{"compound": "AcSb", "space_group": "Fm-3m", "method": "HSE06", "remark": "without spin-orbit coupling", "calculated electronic band gap [eV]": 0.10}
{"compound": "Sr3Sc4O9", "space_group": "R3", "method": "r2SCAN", "calculated electronic band gap [eV]": 4.08}
{"compound": "magnesium dioxide", "space_group": "Pa-3", "system": "start: r²SCAN", "method": "GW (G₀W₀@r²SCAN)", "calculated electronic band gap [eV]": 8.15, "observed": "MgO2 (Pa-3): optical gap = 4.41 eV (nanostructure, UV-Vis absorption)"}
{"compound": "Mg4TeSe3", "space_group": "P-43m", "method": "r²SCAN+rVV10", "calculated electronic band gap [eV]": 2.65}
{"compound": "CdZn3S4", "space_group": "P-43m", "method": "HSE06", "calculated electronic band gap [eV]": 2.88, "observed": "Cd0.25Zn0.75S (alloy, P63mc): band gap = 3.2 eV (film, optical absorption)"}
{"compound": "Sb3AsS6", "space_group": "Pmc21", "method": "HSE06+D3", "calculated electronic band gap [eV]": 1.36}
{"compound": "Cu2ScTe3", "space_group": "C2/m", "method": "r2SCAN", "calculated electronic band gap [eV]": 0.00}
{"compound": "germanium monoselenide", "space_group": "Cmcm", "method": "r²SCAN+D4", "calculated electronic band gap [eV]": 0.00, "observed": "GeSe (Pnma): band gap = 1.0 eV (single crystal, optical absorption)"}
{"compound": "ν-dysprosium orthoborate", "space_group": "P-1", "method": "HSE06", "remark": "4f levels left out", "calculated electronic band gap [eV]": 7.27}
{"compound": "Ga2Ge2S5", "space_group": "Pna21", "method": "HSE06", "calculated electronic band gap [eV]": 2.75}
{"compound": "Sr2Y2O5", "space_group": "Cmce", "method": "HSE06", "calculated electronic band gap [eV]": 5.15}
{"compound": "Sr3Ge2P4", "space_group": "P21/c", "method": "DD-r²SCANH with spin-orbit coupling", "calculated electronic band gap [eV]": 1.66}
{"compound": "orthorhombic strontium zirconium oxide", "space_group": "Pnma", "method": "r²SCAN+rVV10", "calculated electronic band gap [eV]": 4.29}
{"compound": "HfZr3O8", "space_group": "I-42m", "method": "PBE0", "calculated electronic band gap [eV]": 6.62}
{"compound": "Sr3La(CN2)2F5", "space_group": "Cm", "method": "HSE06+D3", "calculated electronic band gap [eV]": 5.53}
{"compound": "Sr4V4O11", "space_group": "Cmmm", "method": "HSE06", "calculated electronic band gap [eV]": 0.46}